HISS gives Al4P2BiSb (P-4m2, #115) a calculated Eg^dir of 1.250 eV.
HSE06 predicts that InGa2AlAs4 (P-42m) has a calculated Eg^dir of 1.248 eV.
HSEsol gives ScAl3N4 (R3m) (+1.5% biaxial strain in the (0001) plane) a calculated Eg^dir of 4.358 eV.
B3PW91 gives HgO (P3221) (+2.4% uniaxial strain along [0001]) a calculated Eg^dir of 3.155 eV.
r2SCAN gives cesium aluminum selenide (CsAlSe3) (Cc, #9) (+0.8% biaxial strain in the (001) plane) a calculated Eg^dir of 2.215 eV.
LDA (VWN) predicts that α-PbO2-type GeO2 has a calculated Eg^dir of 2.033 eV. When GeO2 (rutile, P42/mnm) is measured, the band gap is 4.68 eV.
PBEsol predicts that Cs2Al2As2S (C2/m, #12) (at 4 GPa) has a calculated Eg^dir of 1.667 eV.
AM05+U+SOC gives MgZnHfTiN4 (P2/m, #10) a calculated Eg^dir of 0.737 eV.
HSE06 predicts that delafossite AgInO2 (R-3m) has a calculated Eg^dir of 2.594 eV. Experiment gives it a smallest direct gap of 3.0 eV (3-layer polytype, powder, diffuse reflectance).
LC-ωPBE predicts that hafnium tin oxide (HfSn2O6) (P-31m, #162) (+1.2% uniaxial strain along [0001]) has a calculated Eg^dir of 10.70 eV, an E(ε) − E(0) of 0.925 meV per atom and a uniaxial stress (tension positive) of 2.100 GPa.
HSE06 predicts that rubidium potassium palladium bromide (RbKPdBr4) (Pmmm, #47) (+3.38% shear strain between [001] and [100]) has a calculated Eg^dir of 2.638 eV.
LDA predicts that vanadium bismuth oxide (VBiO5) (C2/c, #15) (+1.5% biaxial strain in the (001) plane, other dimensions held) has a calculated Eg^dir of 0.780 eV.
r2SCAN gives ordered Mg0.25Cd0.75Se (P3m1, #156) a calculated Eg^dir of 1.447 eV.
PBEsol predicts that Li2InGaSe4 (I-4) (at 1.5 GPa) has a calculated Eg^dir of 1.934 eV.
r²SCAN+rVV10 predicts that rhombohedral BaBiO3 (R-3, #148) (+1.5% biaxial strain in the (11-20) plane) (remark: doubtful: the cells may differ in a second way, such as a distortion that only some of them made, so their differences needn't come from the stated change) has a calculated Eg^dir of 1.273 eV.
CAM-B3LYP gives cadmium mercury zinc selenide (CdHg2Zn2Se5) (I-4m2, #119) (+2% biaxial strain in the (001) plane) a calculated Eg^dir of 3.181 eV, an E(ε) − E(0) of 4.111 meV per atom and an average in-plane normal stress (+ tensile, − compressive) of 1.206 GPa.